Computed values

chalcopyrite CuGaS$_2$
functional: PBE+D3
electronic permittivity: 8.58
measured: electronic permittivity = 6.15 (chalcopyrite)

Ruddlesden-Popper Sr2TiO4 [I4/mmm]
functional: HSEsol
electronic permittivity: 4.25
measured: electronic permittivity = 4.5 (powder, infrared reflectivity fit)

Bi$_2$O$_2$Se [I4/mmm], with r2SCAN cell and atomic positions
functional: r2SCAN with spin-orbit coupling
remark: by independent particles and with the shift to HSE06's gap
electronic permittivity: 11.6
measured: electronic permittivity = 13.3 (single crystal, in the basal plane, infrared reflectivity fit)

siderite (FeCO3) [R-3c]
functional: DFT (PBE)
electronic permittivity: 7.71

phenacite (Be$_2$SiO$_4$), geometry optimized at the r²SCAN+rVV10 level
functional: r2SCAN meta-GGA
electronic permittivity: 2.74

cubic SrTiO3 [Pm-3m]
functional: PBE0
electronic permittivity: 5.03
measured: electronic permittivity = 5.2 (perovskite)

brucite Mg(OH)$_2$
functional: DFT-LDA
electronic permittivity: 2.78
measured: electronic permittivity = 2.5 (brucite, single crystal, along c, square of measured refractive index)

zincblende GaAs [F$\bar{4}$3m]
functional: DFT-LDA
electronic permittivity: 14.0
measured: electronic permittivity = 10.88

zinc-blende ZnS [F-43m]
functional: DFT (PBE)
electronic permittivity: 5.95
measured: electronic permittivity = 5.07 (zincblende)

BaSO$_4$ [Pnma], geometry optimized at the r²SCAN+rVV10 level
functional: r2SCAN meta-GGA
electronic permittivity: 2.76

orthorhombic SnS [Pnma]
functional: r2SCAN+D3
electronic permittivity: 12.3
measured: electronic permittivity = 19 (single crystal, along b, 300 K, oscillator fit to polarised far-infrared reflectivity)

wurtzite BeO
functional: HSEsol
electronic permittivity: 2.95
measured: electronic permittivity = 2.95 (wurtzite)

rhombohedral B$_4$C
functional: r2SCAN+D3
electronic permittivity: 7.84

CaTa$_2$O$_6$ [Pnma]
functional: revPBE+D3
electronic permittivity: 4.89

PrAlO3 [R-3c]
functional: DFT-LDA
electronic permittivity: 4.65

NaBrO3 (sodium bromate) [P213, No. 198]
functional: PBE+D3
electronic permittivity: 2.82

BaSm$_2$Ti$_4$O$_{12}$ [Pm]
functional: BLYP
electronic permittivity: 5.59

KTP-type RbTiO(AsO$_4$)
functional: r2SCANh
electronic permittivity: 3.37

ferroelectric LiNbO$_3$ [R3c]
functional: revPBE
electronic permittivity: 5.09
measured: electronic permittivity = 4.5 (single crystal, at 1060 nm, square of refractive index at 1.06 um)

spinel CoCr$_2$O$_4$ [Fd$\bar{3}$m]
functional: DFT (PBE)
electronic permittivity: 10.9

orthorhombic SnSe [Pnma]
functional: r2SCAN+rVV10
electronic permittivity: 15.1
measured: electronic permittivity = 16 (single crystal, along c, 295 K, far-infrared reflectance)

chalcopyrite CdSiAs2 [I-42d]
functional: RPBE
electronic permittivity: 14.3
measured: electronic permittivity = 11.6 (in the basal plane)

CdCl2-type NiCl$_2$, structure optimized with r2SCAN+rVV10+U
functional: r2SCAN+U+rVV10 with independent particles and G0W0's gap
electronic permittivity: 3.68

natisite-type Li$_2$TiGeO$_5$, with r2SCAN cell and atomic positions
functional: r2SCAN with independent particles and G0W0's gap
electronic permittivity: 3.16

chalcopyrite ZnSiAs2 [I-42d]
functional: DFT (PBEsol)
electronic permittivity: 13.0
measured: electronic permittivity = 10.308 (in the basal plane)

Li$_2$B$_4$O$_7$ [I4$_1$cd]
functional: r2SCAN0
electronic permittivity: 2.42

tetragonal AgGaS$_2$
functional: B3LYP
electronic permittivity: 5.79
measured: electronic permittivity = 5.7 (chalcopyrite)

orthorhombic PrScO$_3$, crystal structure from r2SCAN with D4 dispersion
functional: r2SCAN meta-GGA
electronic permittivity: 4.56

zincblende BP
functional: r2SCAN+D3
electronic permittivity: 8.74
measured: electronic permittivity = 8.2 (zinc-blende)

celestine (SrSO4) [Pnma], on the r2SCAN structure
functional: r2SCAN with independent particles and r2SCAN's gap
electronic permittivity: 2.87

beryllonite (NaBePO4) [P21/c]
functional: PBE+D3
electronic permittivity: 2.54

(NH4)6Sb4(SO4)3F12 [P3]
functional: r2SCAN+D3
electronic permittivity: 2.55